Q: What does r²SCAN+SOC give for a neutral Zn-on-Cu antisite (next to 6 Cu, 5 La and 1 Zn) in La3Cu8Zn (space group P3m1) (36-atom cell)?
A: The DOS near E_F (about ±0.4 eV) is 0.534 states/eV per atom.

Q: What does r²SCAN give for H_i^{×} in RuMn3S6 (space group R-3) (periodic cell with 30 atoms) (remark: not the ground state)?
A: The DOS near E_F (about ±0.4 eV) is 0.401 states/eV per atom, the spin polarization near E_F is 87.44 %, the net spin magnetisation per cell is 34 μ_B and the maximum local spin moment is 3.987 μ_B.

Task: estimate the r²SCAN result for Al_Pt in TiPtTe4 (space group P-3m1) (1/4 substitution).
Answer: DOS near E_F (about ±0.4 eV) 0.426 states/eV per atom

Q: What does r²SCAN+D3(BJ) give for WTe2 (space group Pmn2_1)?
A: The DOS near E_F (about ±0.4 eV) is 0.222 states/eV per atom.

Q: What does PBEsol give for Zr2WSi2 (space group P4/mbm)?
A: The DOS near E_F (about ±0.4 eV) is 0.377 states/eV per atom.

Q: What does r²SCAN give for In_Sb^{×} (site 2 of 4) in Au4In3SnSb4 (space group Cm) (periodic cell with 36 atoms)?
A: The DOS near E_F (about ±0.4 eV) is 0.354 states/eV per atom.

Q: What does rVV10 give for Nb2Mo3Se10 (space group Cm)?
A: The DOS near E_F (about ±0.4 eV) is 0.353 states/eV per atom.

Task: estimate the OFR2 result for Ti7BiGa4N4 (space group P-6m2) (middle dopant pair).
Answer: DOS near E_F (about ±0.4 eV) 0.509 states/eV per atom

Q: What does r²SCAN+D3(BJ) give for Bi_Pt^{×} in Pt2SnBi (space group P-6m2) (periodic cell with 32 atoms)?
A: The DOS near E_F (about ±0.4 eV) is 0.401 states/eV per atom.

Task: estimate the PBEsol result for Mg3Rh2PdIn3 (space group P-62m).
Answer: DOS near E_F (about ±0.4 eV) 0.443 states/eV per atom

Q: What does r²SCAN give for Te_Se in TiSnS3Se (space group Imm2) (1/6 substitution)?
A: The DOS near E_F (about ±0.4 eV) is 0.158 states/eV per atom.

Task: estimate the r²SCAN result for Si_i^{×} in Y2Ir4GeSi3 (space group P-4m2) (periodic cell with 30 atoms).
Answer: DOS near E_F (about ±0.4 eV) 0.364 states/eV per atom

Task: estimate the r²SCAN result for Zr2Nb2BiSb (space group Cmcm).
Answer: DOS near E_F (about ±0.4 eV) 0.512 states/eV per atom, modulus of rigidity (Hill average) 36.91 GPa, Young's modulus (Voigt–Reuss–Hill average) 100.7 GPa, enthalpy of mixing ΔH_mix from the I4/mmm end members ZrNbSb and ZrNbBi 6.35 meV per atom, VRH Poisson's ratio 0.364 and polycrystalline longitudinal sound velocity 4.411 km/s

Q: What does PBEsol give for Al_Ga in Zr5Ga3 (space group P6_3/mcm) (8.33% Al substitution)?
A: The DOS near E_F (about ±0.4 eV) is 0.971 states/eV per atom.

Q: What does r²SCAN give for N_C (site 1 of 2) in W4C3Si (space group P6_3/mmc) (16.7% N substitution)?
A: The DOS near E_F (about ±0.4 eV) is 0.513 states/eV per atom.

Q: What does PBEsol give for ZrFe6Ge6 (space group P6/mmm) (remark: not the ground state)?
A: The DOS near E_F (about ±0.4 eV) is 0.988 states/eV per atom, the spin polarization near E_F is -39.19 % and the maximum local spin moment is 1.363 μ_B.
Measurements on it find an ordered moment of 1.96 μB (for Fe, 2 K, powder neutron diffraction).